First-principles data

CsPbCl3 (Imma) | HSE06 | theoretical least direct gap 3.00 eV
ZnAl2Te4 (C2221) | HSE06 | theoretical least direct gap 2.26 eV
Mg2CoH5 (P4/nmm) | r2SCAN+rVV10 | theoretical least direct gap 1.55 eV
Gd2Hf3O9 (P1) | PBE | theoretical least direct gap 3.35 eV
Y(SeH)Se (P21/m) | HSE06 | theoretical least direct gap 2.62 eV
Li2ZrF6 (P42/mnm) | r2SCAN | theoretical least direct gap 7.30 eV
RbKMgF4 (R3m) | PBE0 | theoretical least direct gap 8.50 eV | density 2.64 g/cm³ | energy above competing phases 179 meV/atom
BaCa(CO3)2 (R32) | HSE06 | theoretical least direct gap 6.44 eV | density 3.44 g/cm³ | energy above competing phases 17 meV/atom [measured: BaCa(CO3)2 (phase not stated): density = 3.65 g/cm³]
Cs2VF6 (P-3m1) | HSE06 | theoretical least direct gap 3.34 eV
CaVSiO5 (Cc) | HSE06 | theoretical least direct gap 2.73 eV
CoMnO2(OH)2 (Fdd2) | r2SCAN+U | theoretical least direct gap 1.22 eV
Ca2PbI6 (R-3) | HSE06 | theoretical least direct gap 4.29 eV
Ba2CoNpO6 (Fm-3m) | r2SCAN | theoretical least direct gap 1.24 eV
LiGeBO3 (P-3) | HSE06 | theoretical least direct gap 4.58 eV | density 2.97 g/cm³
CaZrO2 (P63/mmc) | r2SCANh | theoretical least direct gap 1.57 eV | density 5.42 g/cm³ | energy above competing phases 110 meV/atom
BiTeI (P3m1) | HSE06 | theoretical least direct gap 1.62 eV | theoretical band gap with spin-orbit coupling 0.34 eV [measured: band gap = 0.38 eV (trigonal layered ambient-pressure phase); BiTeI (P-3m1): band gap = 0.38 eV]